Calculated properties

Crystal  Symmetry  System  Functional  Volume per atom [Å3/atom]  experiment
In2Al2NAs3  P3m1  -  Hartree-Fock  22.8  -
MgZnHgO3  P2/m  under uniaxial strain of +2% in the [001] direction  PET-OMAD-S+D3(BJ) (machine-learned potential)  11.5  -
P  Amm2  +2% equibiaxial strain in (001)  r2SCAN+D3(BJ)  21.7  unstrained P (Cmce): volume 19.03 Å³/atom (293 K, diffraction)
Sr2Nb2O7  C2/m  -  PBEsol  17.6  Sr2Nb2O7 (Cmc21): volume 13.58 Å³/atom (diffraction)